Co2AlF9 (cobalt aluminum fluoride) [C2]
functional: PBE+U
lattice parameter a: 9.241 angstrom
b-axis lattice constant: 5.325 angstrom
lattice parameter c: 6.532 angstrom
interaxial angle β in the conventional cell: 90.30 deg

iridium ditelluride [P-3m1], (0001) biaxial strain, ε = +1%
functional: PBE+D3(BJ)
lattice parameter a: 3.978 angstrom
lattice parameter c: 5.237 angstrom
theoretical density: 10.35 g/cm3
average nearest-neighbor distance: 2.665 angstrom
shortest center-to-vertex distance in the Te coordination polyhedron: 2.665 angstrom
longest Te–neighbour distance in the first coordination sphere: 2.665 angstrom
expt.: unstrained IrTe2 (P-3m1): a = 3.93, c = 5.399 Å (300 K, synchrotron powder diffraction), density 10.3 g/cm³ (X-ray density)

TaMoS4 (tantalum molybdenum sulfide) [P-6m2]
functional: PBE+D3(BJ)
lattice parameter a: 3.227 angstrom
lattice parameter c: 12.00 angstrom
theoretical density: 6.217 g/cm3
average nearest-neighbor distance: 2.433 angstrom
shortest center-to-vertex distance in the Mo coordination polyhedron: 2.415 angstrom
longest Mo–neighbour distance in the first coordination sphere: 2.415 angstrom

Li8VO6 (lithium vanadium oxide) [R-3], external pressure of 2.5 GPa
functional: r2SCAN
lattice parameter a: 5.285 angstrom
lattice parameter c: 14.68 angstrom
theoretical density: 2.840 g/cm3
average nearest-neighbor distance: 1.901 angstrom
average of the 6 shortest interatomic distances from the V site: 1.973 angstrom

In3NPAs [Cm], uniaxial [001] strain of -0.8%
functional: PBE
lattice parameter a: 13.49 angstrom
b-axis lattice constant: 4.051 angstrom
lattice parameter c: 5.636 angstrom
theoretical density: 5.509 g/cm3
average nearest-neighbor distance: 2.344 angstrom
shortest center-to-vertex distance in the P coordination polyhedron: 2.552 angstrom

KBa4Sb3O [I4/mcm], -2.25% biaxial strain in the (010) plane
functional: r2SCAN
lattice parameter a: 8.880 angstrom
lattice parameter c: 16.31 angstrom
theoretical density: 5.012 g/cm3
average nearest-neighbor distance: 2.848 angstrom
shortest center-to-vertex distance in the K coordination polyhedron: 3.540 angstrom
longest K–neighbour distance in the first coordination sphere: 3.594 angstrom
expt.: unstrained KBa4Sb3O (I4/mcm): a = 8.824, c = 16.594 Å

PdNi3SiGe3 [Pm]
functional: PBEsol
lattice parameter a: 5.406 angstrom
b-axis lattice constant: 3.430 angstrom
lattice parameter c: 5.826 angstrom
theoretical density: 8.123 g/cm3
average nearest-neighbor distance: 2.345 angstrom
interaxial angle β in the conventional cell: 90.20 deg

HfWTi2O8 (hafnium tungsten titanium oxide) [Pmm2]
functional: PBEsol
lattice parameter a: 3.961 angstrom
b-axis lattice constant: 6.380 angstrom
lattice parameter c: 8.220 angstrom
theoretical density: 4.686 g/cm3
average nearest-neighbor distance: 1.884 angstrom
shortest center-to-vertex distance in the Ti coordination polyhedron: 1.784 angstrom

MnCoGa2 intermetallic [I4/mmm], uniaxial [001] strain of -0.75%
functional: PBEsol
lattice parameter a: 3.886 angstrom
lattice parameter c: 6.556 angstrom
theoretical density: 8.495 g/cm3
average nearest-neighbor distance: 2.542 angstrom
shortest center-to-vertex distance in the Co coordination polyhedron: 2.542 angstrom
longest Co–neighbour distance in the first coordination sphere: 2.748 angstrom

Hf3Zr5N8 (hafnium zirconium nitride) [P-6m2], P-6m2 ordered phase, 38% dissimilar pairs
functional: r2SCAN
lattice parameter a: 3.167 angstrom
lattice parameter c: 21.85 angstrom
theoretical density: 9.660 g/cm3
average nearest-neighbor distance: 2.274 angstrom

MgZnSSe [P3m1]
functional: LDA
lattice parameter a: 3.938 angstrom
lattice parameter c: 13.01 angstrom
theoretical density: 3.816 g/cm3
average nearest-neighbor distance: 2.377 angstrom

Ir2Cu3Al3 intermetallic [P-6m2]
functional: PBE
lattice parameter a: 4.225 angstrom
lattice parameter c: 7.690 angstrom
theoretical density: 9.164 g/cm3
average nearest-neighbor distance: 2.473 angstrom
shortest center-to-vertex distance in the Cu coordination polyhedron: 2.439 angstrom
longest Cu–neighbour distance in the first coordination sphere: 2.747 angstrom